Simulation summary

## ordered Sc₀.₈In₀.₂N (C2/m)
PBEsol0 results
calculated smallest direct gap: 3.007 eV

## ordered CdS₀.₅Se₀.₅ (R-3m), constrained to the Sn₂SSe lattice
PBEsol results
remark: doubtful
density of states within about 0.2 eV of the Fermi level: 0.153 states/eV per atom

## AlGaSnO₅ (P2/m)
LAK results
mean electron effective mass: 0.31 m_e

## BiNbO₄ (Pnna)
PBEsol results
longest distance from Bi to its first shell of neighbours: 2.313 Å

## KLiTe2 (P63/mmc), at 2 GPa
PET-OMAD-S (machine-learned potential) results
remark: without LO-TO splitting
highest zone-center phonon frequency: 212 cm-1

## InSb (P4/mmm)
PET-OMat-S (machine-learned potential) results
formation energy: 0.06 eV/atom
experiment: InSb (F-43m): formation enthalpy = -0.161 eV/atom (298 K)

## 1T-HfSe₂, +1.5% (0001) biaxial strain
HSE06 results
calculated band gap: 0.97 eV
experiment: unstrained HfSe2 (P-3m1): band gap = 1.1 eV

## GeP, sheet, +0.75% biaxial strain in its plane
r²SCAN+D3(BJ) results
ionization energy: 5.92 eV

## CdZnS2 (P3m1), P3m1 order with 25% unlike pairs
PBEsol results
volume: 21.9 Å³/atom

## Fe2BiAsO6 (R3), spins ferromagnetic
PBEsol results
lattice constant a: 5.406 Å
lattice constant c: 13.87 Å
density: 6.978 g/cm³
mean distance to the nearest neighbour: 1.916 Å

## InGa₂Sb₃ (P3m1)
PET-OMAD-S (machine-learned potential) results
shear modulus (Hill average): 22.88 GPa
Young's modulus (Hill average): 58.62 GPa
elastic constant C11: 79.29 GPa
elastic constant C12: 28.35 GPa
elastic constant C13: 24.30 GPa
elastic constant C33: 89.13 GPa

## TaCu (R-3m)
revPBE results
density of states within about 0.2 eV of the Fermi level: 0.760 states/eV per atom
mean Fermi velocity: 5.437 10⁵ m/s

## ordered Ga₀.₅Al₀.₅As (Cm), +0.8% uniaxial strain parallel to [100]
PBEsol results
lattice constant a: 13.45 Å
lattice constant b: 4.021 Å
lattice constant c: 6.949 Å
density: 4.430 g/cm³
mean distance to the nearest neighbour: 2.463 Å
shortest distance from Al to its first shell of neighbours: 2.460 Å

## MnFe5Se6 (P-3m1), +2.4% biaxial strain in the (0001) plane
LDA results
net magnetic moment: 0.49 μB/atom

## double perovskite Ba2MgWO6 (Fm-3m), -3% uniaxial strain along [001]
MACE-MPA-0 (machine-learned potential) results
remark: without LO-TO splitting
highest zone-center phonon frequency: 789 cm-1
experiment: unstrained Ba2MgWO6 (Fm-3m): highest zone-centre phonon = 812 cm⁻¹ (powder, Raman)

## HfVSe₄ (P2/m)
PBE+D3(BJ) results
spin polarisation near the Fermi level: 69.59 %
largest spin moment on one atom: 1.231 μB